Computed values

monoclinic lithium carbonate (No. 9) by r2SCAN0 => calculated least direct gap 8.87 eV, density 2.25 g/cm³, energy above competing phases 11 meV/atom [experiment: Li2CO3 (C2/c): optical gap 7.5 eV (roughly, between 7.1 and 7.6 eV by the onset's assumed shape, at 295 K, by reflection electron energy loss spectroscopy); Li2CO3 (monoclinic, C2/c): density 2.11 g/cm³]
cubic antiperovskite Ba3OSn by PBE => volume 33.1 Å³ per atom [experiment: volume 32.34 Å³/atom (diffraction)]
monoclinic BaWN3 (barium tungsten nitride) (No. 14) by HSE06 => calculated band gap 2.28 eV
orthorhombic CrCl (chromium chloride) (No. 63) by r2SCAN+U => net moment 0.00 μB per atom
trigonal Sc5Ti3C2 (scandium titanium carbide) (No. 164) by PBE => volume 18.0 Å³ per atom
Ba3Fe2TiO9 (P63mc) by r2SCAN => largest atomic moment 3.81 μB, magnetisation 0.00 T, lead of parallel spins over the best other order -2 meV per magnetic atom
cubic Sr-La-Mg compound SrLaMg2 (No. 225) by PBE => volume 33.8 Å³ per atom
hexagonal Li-Lu-Tl compound LiLuTl (No. 194) by r2SCAN => shear modulus 40.9 GPa, Young's modulus 98 GPa
tetragonal Rb2MnVO4 (rubidium manganese vanadium oxide) (No. 82) by r2SCAN => largest atomic moment 3.85 μB, magnetisation 0.34 T, lead of parallel spins over the best other order -24 meV per magnetic atom
hexagonal NaBaN (sodium barium nitride) (No. 189) by HSE06 => calculated band gap 1.43 eV
rhombohedral NiRuF6 (nickel ruthenium fluoride) (No. 148) by PBE => volume 12.9 Å³ per atom
rhombohedral Li5Ge2 (lithium germanide) (No. 166) by r2SCAN => volume 14.8 Å³ per atom
rhombohedral magnesium tellurite (No. 148) by r2SCAN+rVV10 => volume 14.6 Å³ per atom
Y5Fe2Te2 (Cmcm) by r2SCAN => energy of formation -0.70 eV per atom
monoclinic V2WO8 (vanadium tungsten oxide) (No. 5) by r2SCAN => net moment 0.00 μB per atom
tetragonal NaHgSb (sodium mercury antimonide) (No. 129) by r2SCAN => net moment 0.00 μB per atom